crystal	space group	case	method	remark	result	measured
monoclinic Ge3Sb2S3Te3	Cm, No. 8	-0.75% biaxial strain in the (100) plane	PBEsol	doubtful: the gap is so narrow that the bands may be crossed or inverted	computed minimum vertical band gap 0.254 eV	-
orthorhombic BeGeCTe	I2_12_12_1, No. 24	-1.5% biaxial strain in the (010) plane	PET-MAD-S 1.6 (machine-learned potential)	-	E_strained − E_unstrained 3.582 meV per atom; ⟨σ∥⟩ (tension positive) -2.343 GPa	-
InAl	Cmmm	-	LDA	-	formation energy from the elements 0.20 eV atom⁻¹	-
ZrSi3C2Ge2	R3m	-	r2SCAN+rVV10	-	N(E) within ~0.2 eV of EF 0.343 states/eV per atom	-
scheelite-type SrMoO4	I4_1/a, No. 88	+1.5% shear strain between [001] and [110]	HSEsol	-	computed bandgap energy 5.14 eV	-
demicheleite-(I) (BiSI)	-	-3% uniaxial strain along [100]	HSE06@PBE	-	computed bandgap energy 2.47 eV	unstrained BiSI (Pnma): band gap 1.63 eV (band-edge photoluminescence peak at room temperature)
trigonal GaAlBN3	P3m1, No. 156	at 7.5 GPa	PBE	-	hole effective mass mh* harmonically averaged over directions 0.591 m0	-
cubic MgLa3	Pm-3m, No. 221	-	PBEsol	-	formation energy from the elements -0.02 eV atom⁻¹	-
tetragonal Sn2ZrTiO6	P4mm, No. 99	-	HSE06	-	computed bandgap energy 2.48 eV	-
monoclinic MgCoGe2O6	C2/c, No. 15	-	PBE+U	-	a 9.730 Å; length of lattice vector b 9.064 Å; lattice parameter c 5.240 Å; cell angle beta (conventional cell) 100.7 deg	-
B2 W0.5Mo0.5	Pm-3m, No. 221	-	EAM (force field)	-	bulk modulus 295 GPa	-
monoclinic MgFeSe2	Cm, No. 8	-	PBE	-	net magnetization 1.00 μB/atom	-